Calculated properties

crystal; symmetry; system; theory; remark; result; expt.
BSi2As; I-42d; +1% biaxial strain in the (100) plane; SOGGA; -; lowest zone-center optical phonon frequency (negative if imaginary) 140.2 1/cm; -
Cs2Na2MgZnO4; C2; -; r2SCAN; -; formation enthalpy -1.7 eV atom⁻¹; -
intermetallic Sc2NbZn; P4/mmm; -2.4% biaxial strain in the (100) plane; HSE06; -; lowest zone-center optical phonon frequency (negative if imaginary) 135.6 1/cm; -
Y6Ge3Se2S; C2/m; +0.75% biaxial strain in the (001) plane; r2SCAN; -; "distance from sulfur to the furthest atom in its first coordination sphere 2.939 Å; strain perpendicular to the (001) plane -0.545 %"; -
scandium niobium oxide (Sc5Nb2O12); C2/m; -1.5% biaxial strain in the (100) plane, other dimensions held; r2SCAN+D3(BJ); -; "density of electronic states g(E) within roughly 0.4 eV on either side of the Fermi level 0.056 states/eV per atom; E_strained − E_unstrained 6.858 meV/atom; average in-plane normal stress (+ tensile, − compressive) -6.661 GPa"; -
calcium lithium phosphide (CaLi4P2); R-3m; -; r2SCAN+SOC; -; electron effective mass 0.45 m₀; -
magnesium manganese mercury telluride (Mg3Mn2HgTe6); P3m1; -; LDA+U; not the ground state; "reciprocal of the direction-averaged inverse hole effective mass 0.266 m₀; largest local magnetic moment (spin contribution) 4.559 Bohr magnetons"; -
Zn2GaPN4; I-4; -; PBEsol; -; "reciprocal of the direction-averaged inverse hole effective mass 0.998 m₀; Hill-averaged shear modulus G_H 104.3 GPa; E_Hill 266.0 GPa; elastic stiffness constant C11 288.3 GPa; elastic stiffness constant C12 142.8 GPa"; -
lithium potassium sulphate (KLiSO4); F-43m; -; MACE-MPA-0 (machine-learned potential); -; cell volume per atom 17 Å3/atom; KLiSO4 (P63): volume = 14.12 Å³/atom (diffraction)
intermetallic CaCuAl; P-62m; -; PBEsol; -; "lowest zone-center optical phonon frequency (negative if imaginary) 95.51 1/cm; phonon-limited basal-plane resistivity at 300 K 14.93 micro-ohm cm; c-axis electron-phonon resistivity at 300 K 16.48 micro-ohm cm; electron-phonon coupling strength λ 0.306; conduction-electron mean free path at 300 K 9.717 nm"; -
Ga2AlInP4; Amm2; -; r2SCAN; -; calculated electronic band gap 1.5 eV; -
zinc cadmium oxide (ZnCdO2); P4/mmm; -; HSE06; -; cell volume per atom 12 Å3/atom; -
intermetallic La2Ir; Pnnm; -; PBEsol; -; formation enthalpy -0.5 eV atom⁻¹; -
intermetallic Nb3Mo5; Amm2; -; AM05; -; cell volume per atom 16 Å3/atom; -
CsTiO6Br; P312; -; MACE-MPA-0 (machine-learned potential); -; compression modulus 35 GPa; -
Hf2ZrTiO8; I-42m; -; HSE06+BSE; -; "E_b^exc of the direct-exciton ground state 0.551 eV; photon energy of the first optically allowed exciton resonance 4.771 eV; refractive index at λ = 589 nm from the Bethe–Salpeter equation 2.290"; -
intermetallic LaPt2Cu2; P4/mmm; -; HSE06; -; formation enthalpy -0.7 eV atom⁻¹; -
Ag2In2SeS3; C2; +0.5% biaxial strain in the (001) plane; HSE12; -; calculated electronic band gap 1.7 eV; -
K2Cd2SSe2; C2/m; -; mBEEF; -; cell volume per atom 31 Å3/atom; -
barium disulfide (BaS2); Immm; +3.6% biaxial strain in the (010) plane; GAM; -; "E_strained − E_unstrained 11.80 meV/atom; average in-plane normal stress (+ tensile, − compressive) 1.592 GPa"; -
cesium potassium sodium telluride (CsKNa2Te2); P4mm; -; HSE06; -; formation enthalpy -1.1 eV atom⁻¹; -
D019 Ni3Sn; -; -; SOGGA; -; cell volume per atom 12 Å3/atom; volume = 12.89 Å³/atom (diffraction)
intermetallic AuAgIn4; P4/mmm; -; PBEsol; -; "density of electronic states g(E) within roughly 0.4 eV on either side of the Fermi level 0.334 states/eV per atom; highest Γ-point phonon frequency of the simulation cell 156.4 1/cm"; -
intermetallic SrLi2Al3; P6/mmm; -; HISS; -; lowest zone-center optical phonon frequency (negative if imaginary) 113.4 1/cm; -
intermetallic MnRuZn4; P4/mmm; -; MN15-L; doubtful; "density of electronic states g(E) within roughly 0.2 eV on either side of the Fermi level 0.522 states/eV per atom; electron spin polarization in an energy window around E_F -2.21 %; largest local magnetic moment (spin contribution) 3.985 Bohr magnetons"; -
CdAgCu; I4mm; -; PBEsol; -; compression modulus 112 GPa; -
intermetallic VCr; Pm-3m; -; r2SCAN; -; formation enthalpy 0.1 eV atom⁻¹; -
CsAuC2; P42/mmc; -; PET-MAD-S 1.6 (machine-learned potential); without LO-TO splitting; highest-frequency Γ mode without LO–TO splitting 1997 1/cm; CsAuC2 (P4/mmm): highest zone-centre phonon = 1993 cm⁻¹ (powder, Raman)
B1 indium(III) nitride; -; -1.6% biaxial strain in the (110) plane; SOGGA; -; calculated electronic band gap 0.1 eV; unstrained InN (P63mc): band gap = 0.7 eV (approximate)
Mg2SnSiN4; I-4; -; r2SCAN; -; compression modulus 158 GPa; -
barium orthogermanate (Ba2GeO4); Ama2; on the lattice of Sr2GeO4; HSE06; -; calculated electronic band gap 5.7 eV; -
intermetallic Nb3In; P4/mmm; -; r2SCAN; -; "phonon-limited basal-plane resistivity at 300 K 24.97 micro-ohm cm; c-axis electron-phonon resistivity at 300 K 45.70 micro-ohm cm; electron-phonon coupling strength λ 0.376; conduction-electron mean free path at 300 K 5.760 nm"; -